First-principles data

RPBE predicts that sinoite (Si2N2O) has a cell volume per atom of 12 Å³/atom. Experimentally, it has a volume of 11.81 Å³/atom (diffraction).
GGA-PBE predicts that Hf3TiN4 (No. 221) has a cell volume per atom of 11 Å³/atom.
GFN1-xTB (tight binding) predicts that W3MoS8 (No. 187) (+2.25% (0001) biaxial strain) has a cell volume per atom of 18 Å³/atom.
GGA-PBEsol predicts that MgZn2S2Se (No. 156) (at 2 gigapascals) has a cell volume per atom of 21 Å³/atom.